Computed values

[r2SCAN+D3(BJ)-ATM] wurtzite CdS in P6_3mc, No. 186 (remark: without LO-TO splitting): highest zone-center phonon frequency = 300 cm-1; vs expt.: CdS (F-43m): highest zone-centre phonon = 246 cm⁻¹ (film, 4.1 nm, 100 K, in situ resonant Raman)
[PBE+U] Ca2FePO6 in Cmc2_1, No. 36: net magnetic moment = 0.00 μB/atom